DFT-PBEsol run on BZO (space group Imma, No. 74) (remark: without LO-TO splitting) finished: highest Γ-point phonon frequency = 790 1/cm [experimental value: BaZrO3 (cubic perovskite, Pm-3m): highest zone-centre phonon = 516 cm⁻¹ (single crystal, infrared reflectivity with Kramers-Kronig analysis)]